Task: estimate the PET-MAD-S 1.6 (machine-learned potential) result for tetragonal intermetallic Sc3Ru2Cu (P4/mmm).
Answer: formation energy -0.56 eV/atom

Task: estimate the r²SCAN+SOC result for tetragonal titanium boride (Ti3B2) (P4/mbm).
Answer: formation energy -0.63 eV/atom

Task: estimate the LDA result for BaAl2Te4 (Cccm).
Answer: electron effective mass 0.33 m_e

Q: What does MS0 give for rhombohedral LaGaO3 (R-3c)?
A: The volume is 11.9 Å³/atom.
In the lab, LaGaO3 (R-3c) shows a volume of 11.91 Å³/atom (diffraction).

Q: What does PBEsol+DMFT give for trigonal Cr2SiMoC4 (P3m1) (on the lattice of Ti2SiMoC4)?
A: The calculated band gap is 0.00 eV.

Q: What does optB86b-vdW+U give for monoclinic silver chromium indium oxide (Ag2CrInO4) (C2/m) (remark: not the ground state)?
A: The magnetic moment is 0.00 μB/atom.

Task: estimate the r²SCAN result for tetragonal Nb2MoCN2 (I4/mmm).
Answer: density 8.291 g/cm³, mean distance to the nearest neighbour 2.145 Å, lattice constant a 3.104 Å, lattice constant c 13.38 Å and mean distance from the Mo site to its 6 nearest neighbours 2.212 Å

Q: What does PET-OMat-S+D3(BJ) (machine-learned potential) give for MgZn2SeTe2 (P3m1)?
A: The formation energy is -0.58 eV/atom.